Simulation summary

| Crystal | Space group | Theory | Remark | Result | measured |
|---|---|---|---|---|---|
| Li3Ni2SbO6 | C2/m | DFT-PBE | - | maximum magnetic moment on an individual atom 1.53 μB; saturation magnetization 0.00 T; FM stabilisation energy against the most favourable competing order -8 meV per magnetic atom | ordered moment = 1.62 μB (for Ni, at a low temperature, by neutron diffraction, on a powder) |
| MnNi$_2$Zn$_2$ | R$\bar{3}$m, rhombohedral | DFT-r2SCAN | - | maximum magnetic moment on an individual atom 3.61 μB; saturation magnetization 0.00 T; magnitude of the spin polarisation P at the Fermi energy 0.0 %; FM stabilisation energy against the most favourable competing order -13 meV per magnetic atom | - |
| B$_2$NU$_2$ | R$\bar{3}$m, rhombohedral | DFT-r2SCAN | - | maximum magnetic moment on an individual atom 1.05 μB; saturation magnetization 0.00 T; magnitude of the spin polarisation P at the Fermi energy 0.0 %; FM stabilisation energy against the most favourable competing order -13 meV per magnetic atom | - |
| F$_9$NiPd$_2$ | P321, trigonal | r2SCAN+U | - | maximum magnetic moment on an individual atom 1.75 μB; saturation magnetization 0.08 T; FM stabilisation energy against the most favourable competing order -21 meV per magnetic atom | - |
| CdMn$_2$O$_3$ | Imm2, orthorhombic | r2SCAN+U | - | maximum magnetic moment on an individual atom 4.01 μB; saturation magnetization 0.00 T; FM stabilisation energy against the most favourable competing order -91.4 meV per magnetic atom | - |
| Cs$_2$F$_6$NaNi | C2/m, monoclinic | r2SCAN+U | the magnetic order is undecided | maximum magnetic moment on an individual atom 0.91 μB; saturation magnetization 0.07 T; FM stabilisation energy against the most favourable competing order 0.0 meV per magnetic atom | - |
| Br$_4$Eu$_3$S | Amm2, orthorhombic | r2SCAN+rVV10 | - | maximum magnetic moment on an individual atom 6.86 μB; saturation magnetization 1.01 T; FM stabilisation energy against the most favourable competing order 4 meV per magnetic atom | - |
| Fe2SiO4 | R3m | DFT-r2SCAN | - | maximum magnetic moment on an individual atom 3.54 μB; saturation magnetization 1.36 T; FM stabilisation energy against the most favourable competing order 6 meV per magnetic atom | Fe2SiO4 (olivine, Pnma): ordered moment = 3.9 μB (for Fe, Fe II site, neutron diffraction) |
| CrO$_6$OsSr$_2$ | Pmma, orthorhombic | r2SCAN+U | - | maximum magnetic moment on an individual atom 2.29 μB; saturation magnetization 0.00 T; FM stabilisation energy against the most favourable competing order -227 meV per magnetic atom | CrO6OsSr2 (R-3): ordered moment = 2.03 μB (for Cr, give or take 0.3, at 2 K, by neutron diffraction, on a powder); CrO6OsSr2 (R-3): saturation moment per atom = 0.022 μB (polycrystal, 4.5 K, vibrating-sample magnetometry up to 35 T) |
| ThFeP | I41md | DFT-r2SCAN | the magnetic order is undecided | maximum magnetic moment on an individual atom 1.91 μB; saturation magnetization 0.00 T; magnitude of the spin polarisation P at the Fermi energy 0.0 %; FM stabilisation energy against the most favourable competing order -3.3 meV per magnetic atom | - |
| CrNiO$_3$ | R3c, rhombohedral | r2SCAN+U | - | maximum magnetic moment on an individual atom 2.23 μB; saturation magnetization 0.99 T; magnitude of the spin polarisation P at the Fermi energy 100 %; FM stabilisation energy against the most favourable competing order 43 meV per magnetic atom | - |
| AlF$_5$Ni | Immm, orthorhombic | r2SCAN+U | - | maximum magnetic moment on an individual atom 1.75 μB; saturation magnetization 0.00 T; FM stabilisation energy against the most favourable competing order -4 meV per magnetic atom | - |
| chromium borate (CrBO$_3$) | Pnma, orthorhombic | DFT-PBE | - | maximum magnetic moment on an individual atom 2.36 μB; saturation magnetization 0.00 T; FM stabilisation energy against the most favourable competing order -8 meV per magnetic atom | - |
| Na2MnScO3F | P4/nmm | r2SCAN+U | - | maximum magnetic moment on an individual atom 4.25 μB; saturation magnetization 0.00 T; FM stabilisation energy against the most favourable competing order -46 meV per magnetic atom | - |
| FeHPO3 | P-1 | r2SCAN+U | the magnetic order is undecided | maximum magnetic moment on an individual atom 3.37 μB; saturation magnetization 0.00 T; FM stabilisation energy against the most favourable competing order 0.0 meV per magnetic atom | - |
| Br$_6$CdRb$_2$Tc | Fm$\bar{3}$m, cubic | DFT-r2SCAN | - | maximum magnetic moment on an individual atom 3.72 μB; saturation magnetization 0.00 T; FM stabilisation energy against the most favourable competing order -89 meV per magnetic atom | - |